Simulation summary

At the RPBE level, LiCo4PBi2 (P4/mmm) (remark: doubtful) shows a spin polarisation of the electronic states near the Fermi level of -39.81 % and a largest single-site spin moment (m_max) of 0.272 μ_B.

At the DFT-PBE level, Bi2Pd (I4/mmm) shows a volume of 26 Å³ per atom. When it is measured, the volume is 24.46 Å³/atom (diffraction).

According to DFT-PBEsol, NaLaSn2O6 (I-42m, #121) has a calculated bandgap of 2.0 eV.

At the DFT-PBE level, Co (Fm-3m) shows an a of 3.516 Å, a mass per unit volume of 9.006 g cm⁻³ and a mean NN distance of 2.486 Å. Measurements on it find a = 3.544 Å (β, fcc, 298 K) and a density of 8.7 g/cm³ (β, fcc (A1), 291 K).

According to RPBE, LaGa2 (P6/mmm, #191) has a volume of 25 Å³ per atom. Experimentally, it has a volume of 23.71 Å³/atom (diffraction).

At the DFT-PBE level, GdGa3O6 (Cm, #8) (in the InGa3O6 lattice) shows a calculated bandgap of 2.0 eV.

At the PBE+D3 level, Sb2Se3 (Pnma) (+3% uniaxial strain along [010]) shows a strain energy of 4.686 meV per atom and a uniaxial stress (tension positive) of 1.748 GPa.

At the DFT (LDA) level, MgZnO2 (Cm, #8) (ε_[100] = +0.75%, uniaxial) shows a calculated bandgap of 1.8 eV. Measurements on Mg0.5Zn0.5O (alloy) find a band gap of 4.5 eV (film).

According to PET-OMat-S (machine-learned potential), SnGe7Si2 (R3m, #160) (+2.25% isotropic strain within the (0001) plane) has a strain energy of 9.809 meV per atom and an average in-plane stress (tensile positive) of 2.753 GPa.

At the DFT-PBEsol level, cubic perovskite strontium titanium oxide (under biaxial strain of +3% in the (001) plane, other dimensions fixed) (remark: doubtful) shows a strain energy of 26.19 meV per atom.

At the DFT-PBEsol level, indium sulphide (In2S3) (Cc, #9) (remark: without LO-TO splitting) shows a highest Γ-point phonon frequency of 334 cm-1. Experiment gives In2S3 (beta, I41/amd) a highest zone-centre phonon of 368 cm⁻¹ (300 K, Raman).

At the r²SCAN+rVV10 level, MgHg4S5 (I-4) (-3% uniaxial strain along [110]) shows a calculated minimum direct band gap of 0.457 eV.

At the DFT-PBEsol level, SiPb (I-4m2, #119) shows a density of states within about 0.2 eV of the Fermi energy of 0.491 states/eV per atom and an average band velocity magnitude at EF of 11.37 10⁵ m/s.

At the PET-OMat-S+D3(BJ) (machine-learned potential) level, orthorhombic niobium oxide phosphate (Pnma, #62) (ε_[100] = -2%, uniaxial) shows a volume of 15 Å³ per atom. In the lab, unstrained NbPO5 (Pnma) shows a volume of 14.25 Å³/atom (diffraction).

According to MACE-MPA-0+D3(BJ) (machine-learned potential), Ce3ZrO8 (P4/mmm, #123) (remark: without LO-TO splitting) has a highest Γ-point phonon frequency of 602 cm-1.

According to DFT-PBE, a sheet of AuGaBr4 has an electron affinity (EA) of 4.8 eV.